HSE06 run on Ca2Au [I4/mmm, no. 139], in the Ca2Rh lattice finished: average electron speed at the Fermi level = 5.902 10⁵ m/s
MN15-L run on AuCu2Ag [Pmmm, no. 47] finished: average electron speed at the Fermi level = 11.28 10⁵ m/s
r2SCAN run on AgPdZn2 [P4/mmm, no. 123] (remark: doubtful) finished: average electron speed at the Fermi level = 10.09 10⁵ m/s
PBEsol run on B19 TiAu martensite, (001) biaxial strain, ε_∥ = +1.5%, ε_⊥ = 0 finished: average electron speed at the Fermi level = 3.048 10⁵ m/s, near-E_F spin polarization = 10.99 %, highest spin magnetic moment among all atomic sites = 0.487 μ_B, E_strained − E_unstrained = 7.777 meV per atom, average in-plane stress (σ_xx + σ_yy)/2 (tensile > 0) = 4.717 GPa; vs measured: unstrained TiAu (orthorhombic Pmma): ordered moment 0.15 μB (for Ti, neutron diffraction)
PBEsol run on ZnSi [R-3m, no. 166] (remark: doubtful) finished: average electron speed at the Fermi level = 11.68 10⁵ m/s
PBEsol run on Cu3Cd [Pm-3m, no. 221] (remark: doubtful) finished: average electron speed at the Fermi level = 10.99 10⁵ m/s
sX-LDA run on BaSbSi [P-6m2, no. 187], in the BaGeSi lattice (remark: doubtful) finished: average electron speed at the Fermi level = 7.073 10⁵ m/s
r2SCAN run on Zn3Al [C2/m, no. 12], +2% (010) biaxial strain (remark: doubtful) finished: average electron speed at the Fermi level = 13.67 10⁵ m/s